## ZnCr2Se4 (space group Fd-3m)
SCAN results
total magnetic moment per atom: 0.86 Bohr magnetons per atom
experimental value: saturation moment per atom 0.82 μB (spinel, in a saturating field, 5 K, magnetometry)

## α-cobalt iodide (space group P3̄m1)
rVV10 results
remark: in its own antiferromagnetic order
total magnetic moment per atom: 0.00 Bohr magnetons per atom

## millerite (nickel monosulfide) (space group R3m)
r2SCANh results
remark: in its own antiferromagnetic order
total magnetic moment per atom: 0.00 Bohr magnetons per atom

## Pd₂MnSn (space group Fm3̄m)
vdW-DF-cx results
total magnetic moment per atom: 1.03 Bohr magnetons per atom
experimental value: saturation moment per atom 1.058 μB (saturation magnetisation)

## KOs2O6 (space group Fd-3m)
BLYP results
total magnetic moment per atom: 0.00 Bohr magnetons per atom

## Fe₃Al₂Si₃O₁₂ garnet
DFT (r2SCAN) results
total magnetic moment per atom: 0.00 Bohr magnetons per atom

## RbCoF3 (space group Pm-3m)
optB88-vdW results
remark: in its own antiferromagnetic order
total magnetic moment per atom: 0.00 Bohr magnetons per atom

## schafarzikite (FeSb₂O₄)
RPBE results
remark: in its own antiferromagnetic order
total magnetic moment per atom: 0.00 Bohr magnetons per atom

## monazite europium(III) phosphate
vdW-DF2 results
total magnetic moment per atom: 1.00 Bohr magnetons per atom

## La₄Cu₆MnS₁₀ (space group P1̄)
r2SCAN0 results
remark: in its own antiferromagnetic order
total magnetic moment per atom: 0.00 Bohr magnetons per atom

## NdFeO₃ (neodymium orthoferrite) (space group Pnma)
RPBE results
remark: in its own antiferromagnetic order; 4f moments left out
total magnetic moment per atom: 0.00 Bohr magnetons per atom

## La₃S₄ (space group I4̄3d)
HSEsol results
total magnetic moment per atom: 0.00 Bohr magnetons per atom

## V₅Ge₃ (space group I4/mcm)
DFT (PBEsol) results
total magnetic moment per atom: 0.00 Bohr magnetons per atom

## HoIr (space group Pm-3m)
vdW-DF-cx results
remark: 4f moments left out
total magnetic moment per atom: 0.00 Bohr magnetons per atom

## Zr₂Ga (space group I4/mcm)
BEEF-vdW results
total magnetic moment per atom: 0.00 Bohr magnetons per atom

## KEuPSe₄ (space group P2₁/m)
DFT (PBEsol) results
remark: in its own antiferromagnetic order
total magnetic moment per atom: 0.00 Bohr magnetons per atom

## Cu₂MnIn (space group Fm3̄m)
BEEF-vdW results
total magnetic moment per atom: 0.97 Bohr magnetons per atom
experimental value: saturation moment per atom 1 μB (moment per Mn)

## D022 TaPd₃
DFT (PBEsol) results
total magnetic moment per atom: 0.00 Bohr magnetons per atom

## delafossite PdCrO₂
DFT (PBEsol) results
remark: in its own antiferromagnetic order
total magnetic moment per atom: 0.00 Bohr magnetons per atom

## LaIr₃ (space group R3̄m)
revTPSS results
total magnetic moment per atom: 0.00 Bohr magnetons per atom

## CsCeCdSe₃ (space group Cmcm)
vdW-DF-cx results
total magnetic moment per atom: 0.17 Bohr magnetons per atom

## GdRh2 (space group Fd-3m)
DFT (r2SCAN) results
total magnetic moment per atom: 2.33 Bohr magnetons per atom
experimental value: saturation moment per atom 2.27 μB (cubic Laves)

## orthorhombic perovskite NaOsO₃
DFT (r2SCAN) results
remark: in its own antiferromagnetic order
total magnetic moment per atom: 0.00 Bohr magnetons per atom

## NiSO₄·H₂O (space group C2/c)
BLYP results
remark: in its own antiferromagnetic order
total magnetic moment per atom: 0.00 Bohr magnetons per atom